Simulation summary

Within DFT (r2SCAN), HgPSeS2 in P-1 is found to have a CBM effective mass of 0.48 m_e.

AgCsI₂ in I-4m2 was studied in r2SCAN+rVV10, where its ΔHf equals -1.03 eV/atom.

Within DFT (r2SCAN), SnK₂I₆ in I4/m is found to have a high-frequency dielectric constant of 5.05.

Within PBEsol with the coupling to phonons, Ni₂ScSi₂ in I4/mmm is found to have a γ of 10.92 mJ/(mol K²).

Within vdW-DF3-opt2, Ga₉As₇S₂Cl₂ in Imm2 is found to have a calculated E_gap of 0.53 eV.

RbTe in P-62m was studied in an independent-particle absorption spectrum (r2SCAN, shifted to HSE06's gap), where its high-frequency dielectric constant ε∞ in the independent-particle approximation equals 4.09, its polarization anisotropy of the absorption onset equals 0.39 eV and its calculated energy of the absorption threshold above the fundamental gap equals 2.04 eV.

Within DFT (r2SCAN), Pb₆TlS₇ in R-3 is found to have a logarithmic average phonon frequency ω_log in r2SCAN of 9.4 meV, a r2SCAN London penetration depth λL in the clean limit of 118 nm, an intrinsic coherence length ξ0 from r²SCAN of 44 nm, a relative width of the superconducting gap distribution on the Fermi surface (r2SCAN functional) of 26 % and an electron–phonon coupling constant times mean square phonon energy in r2SCAN of 132 meV².

Within r2SCAN+D4, Ho₃O₄Cl in C2/m is found to have a ΔHf of -3.78 eV/atom.

Within r2SCAN+rVV10, LaKTe₂ in P-3m1 is found to have a ΔHf of -1.70 eV/atom.

Within r2SCAN+rVV10, CuSH in R3m is found to have a mean atomic volume of 13.9 Å3/atom.

Within r2SCAN+rVV10, HgCdSe2 in P-4m2 is found to have a magnetic moment of 0.00 μB per atom.

Within r2SCAN+rVV10, Sr2SnSe3 in P-3m1 is found to have a mean atomic volume of 29.5 Å3/atom.

GaTeCl in Pnnm was studied in r2SCAN+D4, where its calculated EP at the smallest direct gap equals 6.40 eV.

Al₂Au₂Sr in I4/mmm was studied in DFT (r2SCAN), where its mean atomic volume equals 21.5 Å3/atom.

PtMg₂Y in Fm-3m was studied in DFT (r2SCAN), where its magnetic moment equals 0.00 μB per atom.

Within r2SCAN+rVV10, K₂TeI₂Cl₄ in Pnnm is found to have a calculated EP at the smallest direct gap of 5.15 eV.

As measured, BiBr0.5I0.5 (alloy, C2/m) has a band gap of 0.1 eV (77 K, laser ARPES on cleaved). Within r2SCAN+D4, Bi2IBr in C2/m is found to have a calculated E_gap of 0.82 eV.

As measured, KSbP2S6 (P21) has an optical gap of 2.9 eV (give or take 0.1, at room temperature, by diffuse reflectance, on a powder). KSbP₂S₆ in P2₁ was studied in hybrid DFT (HSE06), where its calculated E_gap equals 3.17 eV.

Within r2SCAN+rVV10, PbCaS₂ in R-3m is found to have a ΔHf of -1.55 eV/atom.

titanium(IV) oxysulfate in Cc was studied in r2SCAN, of the electrons alone, at long wavelengths, where its n equals 1.888 and its linear birefringence equals 0.205.

Within hybrid DFT (HSE06), NbTiNdO₆ in P2₁/c (remark: 4f levels left out) is found to have a calculated direct band gap of 4.38 eV.

Within r2SCAN+rVV10, Al₆Li₅H₄ in R-3m is found to have a ΔHf of -0.25 eV/atom.

ilmenite-type SnTiO₃ was studied in DFT (r2SCAN), where its m*e along the lightest axis equals 1.65 m_e, its largest principal value of the conduction-band effective mass tensor equals 1.99 m_e, its m*_DOS,e equals 8.73 m_e, its CB to CB+1 separation ΔE at the CBM k-point equals 0.35 eV, its smallest vertical gap to the next band up among states near the conduction band edge equals 0.04 eV and its lowest hole effective mass in any crystal direction equals 0.42 m_e.

Within the Bethe-Salpeter equation (on r2SCAN's bands), BaHSCl in C2/m is found to have a total oscillator strength of the first bright excitonic transition of 0.17 per nm³, a singlet–triplet energy gap ΔEST of 368.7 meV, a first bright exciton's oscillator strength in its most strongly absorbed polarisation of 0.5 per nm³, a lowest singlet exciton binding energy from the Bethe–Salpeter equation of 1.527 eV and an energy of the first bright exciton relative to the lowest singlet exciton of 291 meV.

Within phonons alone in PBEsol, with the spins held in order, at 300 K, Mn₂MoB₄ in Immm is found to have an electron mean free path due to electron-phonon scattering at room temperature of 15.1 nm and a phonon-limited electrical resistivity at room temperature of 13.12 μΩ·cm.

Within DFT (r2SCAN), barium indium tantalate in Fm-3m is found to have an optical dielectric constant calculated with r2SCAN of 4.34.

YPd3H in P63/mmc was studied in DFT (r2SCAN), where its lowest principal value of ρe-ph at room temperature from the r2SCAN functional equals 4.36 μΩ·cm, its resistivity anisotropy ρ_max/ρ_min (r2SCAN) equals 4.71, its ρph(77 K) from Ziman's formula with r2SCAN equals 1.58 μΩ·cm, its temperature coefficient of the phonon-limited resistivity at room temperature in r2SCAN equals 0.372 % per K, its Drude relaxation time at room temperature (r2SCAN) equals 36.5 fs and its Drude plasma frequency calculated with r2SCAN equals 3.82 eV.

When Sn2Cs2O3 (orthorhombic, Pnma) is measured, the density is 4.84 g/cm³. Sn₂Cs₂O₃ in P2₁ was studied in DFT (r2SCAN), where its D_calc equals 4.96 g/cm³, its decomposition energy (negative if stable) equals 39 meV/atom and its cohesive energy equals 3.88 eV/atom.

Within r2SCAN+rVV10, Cs2RbBiCl6 in R-3 is found to have a D_calc of 3.54 g/cm³, a decomposition energy (negative if stable) of 23 meV/atom and a cohesive energy of 3.22 eV/atom.

When BaSnO3 (Pm-3m) is measured, the refractive index is 2.35 (cubic perovskite, single crystal, at 355 nm). cubic barium tin oxide was studied in r2SCAN, of the electrons alone, at long wavelengths, where its n equals 2.085 and its linear birefringence equals 0.000.

Within DFT (r2SCAN), Nb₂Hg₂O₇ in I4₁md is found to have a mean atomic volume of 13.2 Å3/atom.

Nb₃As₂Se₅ in I4mm was studied in the Wannier-Mott model (on r2SCAN's masses and permittivity), where its effective Bohr radius of the Mott-Wannier exciton equals 30.8 Å and its Wannier–Mott exciton Rydberg energy Ry* equals 0.012 eV.